Calculated properties

- C15 TaCo2: OFR2 volume 12.2 Å³ per atom; vs experimental value: volume = 12.59 Å³/atom (diffraction)
- MgPb4S3Se2 [I4/mmm]: PBEsol lowest optical phonon at the zone centre (negative if imaginary) -126.5 cm⁻¹
- Ru8 Si1 [I4/mmm], +2.4% strain along [110], no Poisson relaxation: PBEsol density of states within about 0.2 eV of the Fermi level 0.948 states/eV per atom, energy relative to the unstrained cell 11.01 meV/atom, uniaxial stress, positive in tension 10.64 GPa
- CuAl2-type Ta2Ni [I4/mcm]: HSEsol calculated band gap 0.00 eV; vs experimental value: band gap = 0 eV (C16, a metal, no gap)